First-principles data

Compound, Space group, Case, Functional, Remark, Result, expt.
monoclinic Au2 Cr1 In1 O4, C2/m, -, PET-OMat-S (machine-learned potential), not the ground state, elastic Debye temperature 284.7 K, -
tetragonal As2 Co1 La1 Ni1, I-4m2, "-3% strain along the [001] axis, no transverse cell relaxation", PBEsol, -, mean distance to the nearest neighbour 2.489 Å; shortest distance from La to its first shell of neighbours 3.162 Å; longest distance from La to its first shell of neighbours 3.181 Å, -
CdZn2Te3, P3m1, -, PET-OMat-S (machine-learned potential), without LO-TO splitting, highest zone-center phonon 177 cm⁻¹, -
trigonal Ni1 P1 Te1, P3m1, -, r2SCAN+rVV10, -, lattice constant a 3.641 Å; lattice constant c 4.743 Å; density 6.626 g/cm³; mean distance to the nearest neighbour 2.367 Å; mean distance from P to its 3 nearest neighbours 2.287 Å, -
tetragonal Ce1 Mg1 Sn1, I4/mmm, -, HSE06, -, density of states within about 0.2 eV of the Fermi level 0.326 states/eV per atom; spin polarisation near the Fermi level 16.65 %; largest spin moment on one atom 1.052 μB, "Ce1 Mg1 Sn1 (Pnma): ordered moment = 1.45 μB (for Ce, 2 K, neutron powder diffraction)"
trigonal At2 Zn1, P-3m1, -, PET-MAD-S 1.6+D3(BJ) (machine-learned potential), -, highest zone-centre vibration of the computed cell 146.1 cm⁻¹, -
CaMgAsCl, R-3m, at 3 GPa, DD-r2SCANH, -, calculated smallest direct gap 4.085 eV, -
Ga2S3, Imm2, +0.5% biaxial strain in the (001) plane, PBEsol on HSE06 bands + SOC, -, "electron mobility at 300 K (mean over directions) 222.2 cm²/(V s); electron mobility at 300 K (in the strained plane, on average) 217.5 cm²/(V s); electron mobility at 300 K (normal to the strained plane) 231.5 cm²/(V s); hole mobility at 300 K (mean over directions) 12.33 cm²/(V s); hole mobility at 300 K (in the strained plane, on average) 15.06 cm²/(V s); hole mobility at 300 K (normal to the strained plane) 6.865 cm²/(V s)", "Ga2S3 (β, P63mc): electron mobility = 30 cm²/(V s) (300 K, n-type)"
rhombohedral Al1 As1 S1 Zn1, R3m, "biaxial ε∥ = -1.2%, (0001) plane", PBEsol+D3(BJ), -, "energy relative to the unstrained cell 3.189 meV/atom; mean in-plane stress, positive in tension -1.974 GPa", -
rhombohedral Al4 Cu1 Ru1, R-3m, -, PET-MAD-S 1.6 (machine-learned potential), without LO-TO splitting, highest zone-center phonon 317 cm⁻¹, -
GeSi4C5, I-4, -, GFN1-xTB (tight binding), -, volume 11.5 Å³ per atom, -
WMoIrPt, Pmmm, -, HSE12, -, calculated band gap 0.00 eV, -
MgCu2SnSe4, P-42m, -, PBEsol, -, formation energy -0.48 eV per atom, -
rhombohedral Co1 O8 Rh3, R-3m, -, r2SCAN, -, magnetic moment 0.17 μB per atom, -
CoPdAgIn, Pmmm, +1.5% shear strain between [001] and [010], r2SCAN, -, density of states within about 0.2 eV of the Fermi level 0.383 states/eV per atom; mean Fermi velocity 6.037 10⁵ m/s; spin polarisation near the Fermi level -6.52 %; largest spin moment on one atom 1.925 μB; energy relative to the unstrained cell 0.488 meV/atom; shear stress 0.690 GPa, -
NbAgCu4, F-43m, -, HSE06, -, formation energy 0.17 eV per atom, -
cubic Fe1 La1 O6 Sr2, Fm-3m, -, vdW-DF2, not the ground state, largest spin moment on one atom 2.404 μB, -
monoclinic Ag3 Ga1 In2 Te6, C2, -, r2SCAN-L, doubtful: the gap is so narrow that the bands may be crossed or inverted, calculated band gap 0.13 eV, -
MgBeCd4Se2Te4, C2, +2% uniaxial strain along [010], PBE0, -, calculated band gap 2.32 eV, -
GaAl4P2N3, C2, -, PET-OMAD-S (machine-learned potential), -, formation energy -0.84 eV per atom, -
B8 barium oxide, -, +2.4% uniaxial deformation along [1-100], PBEsol, -, volume 20.0 Å³ per atom, -
alpha-bismuth oxide, P21/c, -, HSE06, -, calculated band gap 3.37 eV, "band gap = 2.8 eV (α, monoclinic)"
hexagonal In1 Mg6 Sn1, P-6m2, -, optB88-vdW, -, calculated band gap 0.00 eV, -
ZnCd3S4, P63mc, -, Stillinger-Weber (force field), -, volume 23.5 Å³ per atom, -
V4Ni, C2/m, on the lattice of V4Rh, HSE06, -, lowest optical phonon at the zone centre (negative if imaginary) 131.0 cm⁻¹, -
hexagonal Lu4 N2 S1 Sn1, P-6m2, -, PET-MAD-S 1.6 (machine-learned potential), -, formation energy -1.70 eV per atom, -
monoclinic ordered MgSiP1.5Sb0.5, C2, -, MS1, -, formation energy -0.35 eV per atom, -
tetragonal Au1 Pt2 Ru1, P4/mmm, -, HISS, -, calculated band gap 0.00 eV, -
Hf4N4SO, Cmmm, -, r2SCAN, -, highest zone-centre vibration of the computed cell 802.1 cm⁻¹, -
tetragonal Al3 Mn1 Rh2, P4/mmm, "biaxial ε∥ = -0.75%, (001) plane", HISS, -, magnetic moment 0.53 μB per atom, -
orthorhombic ordered Cs0.5Rb1.5PtH2, Amm2, -, HISS, -, volume 24.3 Å³ per atom, -
monoclinic MgSnO3 (magnesium metastannate), P21/m, "+3% biaxial strain in (001), no Poisson relaxation", rVV10, -, calculated band gap 1.27 eV, "MgSnO3 (phase not stated): optical gap = 3.38 eV (film, direct allowed, spray-deposited from 1:1 Mg:Sn solution, annealed at 500 C, Tauc plot)"